Computed values

Cd2SSe [P4/mmm] / PET-OMAD-S (machine-learned potential) / formation energy per atom -0.5 eV atom⁻¹
AlBP2 [C2/m], (100) surface, film 11.8 angstroms in thickness / PBE / surface formation energy 0.7 J/m²
O2Te [P212121], (010) surface, film 7.4 angstroms in thickness / MACE-MPA-0 (machine-learned potential) / surface formation energy 0.3 J/m²
hexagonal CdTe, (11-20) surface, film 4.7 angstroms in thickness / PBE+D3(BJ) / electron affinity (EA) 3.4 eV [measured: CdTe (F-43m): electron affinity 4.28 eV]
r-BN, two-dimensional crystal, thickness of 2 layers / LDA (remark: doubtful) / electron affinity (EA) 1.8 eV [measured: BN (cubic, F-43m): electron affinity -0.3 eV]
CdLi2Pd [Fm-3m] / revPBE / electronic density of states near the Fermi level (within about 0.4 eV) 0.317 states/eV per atom
Co [Fm-3m], (111) surface, 15.9 Å film / PBE (remark: doubtful) / surface formation energy 2.5 J/m² [measured: Co (Fm-3m): mean surface energy 2.282 J/m² (high temperature, near melting point)]
2H-CuInO2, (11-20) surface, film 5.0 angstroms in thickness / PBE / surface formation energy 0.8 J/m²